DFT results

Task: estimate the HSE06+D3 result for CSe2 (carbon diselenide) (Pnma, #62).
Answer: calculated band-gap energy 3.23 eV

Task: estimate the DFT-HSE06 result for Ag3P11 (Cm) (at 1.5 GPa).
Answer: calculated band-gap energy 1.46 eV

Task: estimate the MN15 result for post-perovskite magnesium metagermanate (Cmcm, #63) (-0.5% (001) biaxial strain).
Answer: calculated band-gap energy 7.22 eV
In experiments on unstrained MgGeO3 (Pbca), the optical gap is 5.68 eV (polycrystal, 295 K, diffuse reflectance).

Task: estimate the DFT-r2SCAN result for Cr2P2O7 (chromium(II) pyrophosphate) (P21/c, #14) (keeping the Co2P2O7 lattice).
Answer: calculated band-gap energy 0.82 eV

Task: estimate the r2SCAN+rVV10 result for C22H10Cl4N2 (P-1, #2) (under 1 GPa pressure).
Answer: calculated band-gap energy 1.43 eV

Task: estimate the DFT-HSE06 result for MnNi2Ga3 (P4/mmm, #123) (keeping the MnNi2Al3 lattice).
Answer: calculated band-gap energy 0.00 eV

Task: estimate the PBEsol+DMFT result for MgMnTeO6 (P312) (at 6 GPa) (remark: not the ground state).
Answer: calculated band-gap energy 2.40 eV

Q: What does HSEsol give for Sn2CuTe2F2 (P-4m2, #115)?
A: The calculated band-gap energy is 0.00 eV.

Task: estimate the DFT-HSE06 result for NbRu2Al3 (P4/mmm, #123) (applied [001]–[100] shear of +3.38%).
Answer: calculated band-gap energy 0.00 eV

Q: What does DFT-HSE06 give for Gd2BiO2 (I4/mmm, #139) (applied [100]–[001] shear of +1.5%)?
A: The calculated band-gap energy is 0.00 eV.

Q: What does DFT-HSE06 give for Y5Zn3 (P63/mcm, #193)?
A: The calculated band-gap energy is 0.00 eV.

Task: estimate the DFT-HSE06 result for MgZnPbSnTe4 (P2/m, #10).
Answer: calculated band-gap energy 0.00 eV

Q: What does DFT-HSE06 give for Mg2Pd5P2 (P4/mmm, #123)?
A: The calculated band-gap energy is 0.00 eV.

Task: estimate the r2SCAN+rVV10 result for C14 TiCr2 (-3% (0001) biaxial strain).
Answer: calculated band-gap energy 0.00 eV

Q: What does MS2 give for CuAgSb2N4 (I-4, #82)?
A: The calculated band-gap energy is 0.00 eV.

Task: estimate the DFT-HSE06 result for BaVO2H (P4/mmm, #123) (remark: doubtful).
Answer: calculated band-gap energy 1.15 eV

Task: estimate the DFT-HSE06 result for CdZnTe2 (P-4m2) (+3% uniaxial strain along [110]).
Answer: calculated band-gap energy 1.65 eV

Q: What does DFT-PBEsol give for Cr3Si-type Mo3Al (+1% [111] uniaxial strain)?
A: The calculated band-gap energy is 0.00 eV.
In experiments on unstrained Mo3Al (Pm-3n), the band gap is 0 eV (a metal, no gap).

Q: What does PBEsol+DMFT give for FePt4PdAs (P4/mmm, #123) (keeping the FePt4PdP lattice)?
A: The calculated band-gap energy is 0.00 eV.

Q: What does DFT-HSE06 give for Co5Ni7 (Cmmm, #65)?
A: The calculated band-gap energy is 0.00 eV.

Q: What does DFT-HSE06 give for GdCN2F (Cmcm) (on the lattice of LaCN2F)?
A: The calculated band-gap energy is 4.02 eV.

Q: What does DFT (LDA) give for Rh4AuMg3 (I41/amd)?
A: The calculated band-gap energy is 0.00 eV.

Task: estimate the OFR2 result for Ti3C2As (P63/mmc, #194) (-3% (10-10) biaxial strain).
Answer: calculated band-gap energy 0.00 eV

Q: What does DFT-PBEsol give for CaAl2Te4 (I422) (+1% biaxial strain in the (110) plane)?
A: The calculated band-gap energy is 1.25 eV.

Q: What does evGW0@r2SCAN give for LiTaS3 (Pnma, #62) (+2% (010) biaxial strain)?
A: The calculated band-gap energy is 1.89 eV.

Task: estimate the DFT-r2SCAN result for Ga4NP3 (P3m1, #156) (-1% [1-100] uniaxial strain).
Answer: calculated band-gap energy 0.00 eV

Q: What does DFT-HSE06 give for KScIn2Br6 (R3, #146) (under 1.5 GPa pressure)?
A: The calculated band-gap energy is 3.35 eV.

Q: What does HSE06+D3(BJ) give for TeO2Cl2 (P4/mmm, #123)?
A: The calculated band-gap energy is 1.08 eV.

Task: estimate the LDA (VWN) result for AuS (gold monosulfide) (P63/mmc, #194).
Answer: calculated band-gap energy 0.00 eV

Task: estimate the mBJ result for pyrite-type lead(IV) oxide (+1.5% [001] uniaxial strain).
Answer: calculated band-gap energy 0.00 eV
When unstrained PbO2 (β, P42/mnm) is measured, the optical gap is 1.7 eV.

Task: estimate the DFT (LDA) result for alpha-magnesium pyrovanadate (-2% [010] uniaxial strain).
Answer: calculated band-gap energy 3.16 eV

Q: What does M06-2X give for chalcostibite copper antimony disulphide (-1.2% [010] uniaxial strain)?
A: The calculated band-gap energy is 4.35 eV.
Experiment gives CuSbS2 (Pnma) an optical gap of 1.4 eV (taken as an indirect edge, at an unstated temperature, by diffuse reflectance, on a powder).